Crystal; Theory; Average DOS within approximately ±0.4 eV of the Fermi level [states/eV per atom]; Spin polarization near the Fermi level [%]; Largest on-site spin moment [μB]; measured
B19 TiAu; PBEsol; 1.079; 7.21; 0.420; ordered moment 0.15 μB (for Ti, at 2 K, by neutron diffraction, on a polycrystal)